the Bethe-Salpeter equation (on r²SCAN's bands) run on KSnF3 (Pmmn, #59) finished: S1 exciton binding energy (BSE) = 1.478 eV, E(first bright exciton) − E(S1) = 0.000 meV, energy of the first non-dark singlet exciton relative to the lowest singlet = 0.000 meV, total oscillator strength of the lowest bright exciton = 4.31 per nm³, oscillator strength of the first bright exciton along its strongest polarization direction = 12.9 per nm³, exciton singlet–triplet splitting = 1052.2 meV
r²SCAN run on Lu3Ir (Pnma) finished: mass density = 12.14 g cm⁻³, formation energy ΔEcp relative to the most competing phases = -5 meV atom⁻¹, cohesive energy Ec = 5.69 eV atom⁻¹, total density of states (TDOS) at EF = 0.66 per eV per atom
HSE run on AcBiF6 (Pm-3, #200) finished: theoretical band-gap energy = 5.79 eV
r²SCAN+rVV10 run on Pd2Te2I (P-3m1, #164) finished: atomic volume = 26.4 Å^3/atom
r²SCAN run on PrPd5Al2 (I4/mmm, #139), (114) surface finished: workfunction = 4.18 eV
a learned potential, which relaxed it where DFT didn't run on AgCu2S2 (P-421m) finished: MLIP-relaxed volume = 16.55 Å^3/atom, formation energy from geometry optimization with a machine learning interatomic potential alone = -0.152 eV atom⁻¹, distance to the convex hull for the structure optimised solely with a machine-learnt potential = 51 meV atom⁻¹
r²SCAN run on LiPd2CuH (P3m1, #156) finished: mass density = 8.18 g cm⁻³, formation energy ΔEcp relative to the most competing phases = 91 meV atom⁻¹, cohesive energy Ec = 3.41 eV atom⁻¹, total density of states (TDOS) at EF = 0.26 per eV per atom
r²SCAN+rVV10 run on Cs2TlBi (Fm-3m, #225) finished: atomic volume = 45.0 Å^3/atom
r²SCAN run on FrUTaO6 (Pnma, #62) finished: mass density = 7.71 g cm⁻³, formation energy ΔEcp relative to the most competing phases = -37 meV atom⁻¹
r²SCAN run on LaNiSiH (P3m1) finished: magnetization M = 0.00 Bohr magnetons per atom
GGA-PBE run on CaLa2Si (Pnma, #62) finished: atomic volume = 31.8 Å^3/atom
r²SCAN+rVV10 run on wolframite-type ZnWO4 finished: total (electronic + ionic) dielectric constant = 17.2 [experiment: static permittivity 15 (microwave permittivity)]